Simulation summary

According to PBEsol, corundum-type indium(III) oxide in R-3c, rhombohedral (+1.5% equibiaxial strain in (0001)) has a volume of 13.0 Å³/atom. In experiments on unstrained In2O3 (R-3c), the volume is 12.61 Å³/atom (diffraction).
At the optB88-vdW level, theta-aluminum oxide (5 GPa) shows a mean electron effective mass of 0.40 m_e.